Computed values

compound, space group, system, method, result, observed
LaMgRh, P-62m, -, PBE, mass per unit volume 6.43 g/cm³; energy relative to the most stable decomposition products 9 meV per atom; atomisation energy per atom 4.41 eV/atom; density of states at the Fermi level 0.60 per eV per atom, -
La8Ge3I8, P-3m1, -, r²SCAN, E_form -1.43 eV/atom, -
SrCaIn4P4, P-3m1, -, HSEsol, computed minimum direct energy gap 1.19 eV; mass per unit volume 4.76 g/cm³; energy relative to the most stable decomposition products 1 meV per atom, -
ZnNiO2, I4_1/amd, -, HSE06, computed minimum direct energy gap 3.46 eV, -
ZrOCl2, P63/mmc, -, r2SCAN+rVV10, magnetization M 0.00 μB per atom, -
PZT 50/50 (Pb2ZrTiO6), Pmm2, -, HSE06, magnetization M 0.00 μB per atom, -
CdMn2O3, Cc, start: HSE06, spin-polarised G0W0@HSE06, HSE06+G0W0 offset of the lowest empty d level above the conduction band minimum 4.78 eV, -
MnVO4, P2_1/c, -, r²SCAN, largest local moment 2.65 μB; Js 0.81 T; unsigned degree of spin polarisation at EF 100 %; magnetic energy difference ΔE = E_other − EFM (lowest-energy other order) 15 meV per magnetic atom, -
Sr7Co2O10, Imm2, -, r²SCAN, E_form -2.55 eV/atom, -
magnesium hexafluorosilicate (MgSiF6), P2_1/c, -, G0W0@r2SCAN, smallest direct quasiparticle gap from G0W0 on top of r2SCAN 13.69 eV; direct QP gap minus fundamental QP gap (G_0W_0 from r2SCAN) 0.00 eV, -
Sr3Ga2P4, C2/c, -, r²SCAN, computed bandgap energy 1.43 eV, -
eta-uranium trioxide, -, -, r²SCAN, mass per unit volume 8.80 g/cm³; energy relative to the most stable decomposition products 17 meV per atom; atomisation energy per atom 6.71 eV/atom, "density 8.85 g/cm³ (η, X-ray)"
Tl2ZrS3, P2_1/m, -, r2SCAN+rVV10, mean atomic volume 25.3 Å³/atom, "volume 25.30 Å³/atom (293 K, diffraction)"
LiCu3O4, Pm-3n, compare: mixture, LDA, LDA equilibrium volume 9.11 Å³/atom; E_f (LDA) -1.088 eV/atom; maximum local magnetic moment (LDA) 0.00 μB, -
InSnBr3, R3c, -, DD-RSH-CAM with spin-orbit coupling, "computed DD-RSH-CAM direct–fundamental gap difference Eg,dir − Eg 0.15 eV", -
Li3BiO4, I4/mmm, -, the RPA on the volume (on PBEsol's orbitals), equilibrium volume V0 within the random phase approximation (RPA) 9.97 Å³/atom, -
hexagonal GeSb4Te7, P-3m1, -, HSE06, computed bandgap energy 0.42 eV, "GeSb4Te7 (amorphous): optical gap 0.5 eV (film, optical transmission)"
Tl2InAlSe4, I-42m, -, r2SCAN+rVV10, computed bandgap energy 0.94 eV, -
Th2Co9Ni8, C2/m, -, r²SCAN, mass per unit volume 10.02 g/cm³; energy relative to the most stable decomposition products 41 meV per atom; atomisation energy per atom 4.98 eV/atom; density of states at the Fermi level 0.81 per eV per atom, -
Mn4Bi2N, I41/amd, -, r²SCAN, E_form 0.04 eV/atom, -
TlAg3S2, P-3m1, -, PBE, magnetization M 0.00 μB per atom, -
Cs3Zr2Cl9, R-3c, -, r2SCAN+rVV10, mass per unit volume 3.61 g/cm³; energy relative to the most stable decomposition products 8 meV per atom; atomisation energy per atom 4.18 eV/atom, -
ScNiH3, Cmcm, -, r²SCAN, computed bandgap energy 0.00 eV, -
Tl4Pb3Se5, R-3m, -, r2SCAN+rVV10, E_form -0.54 eV/atom, -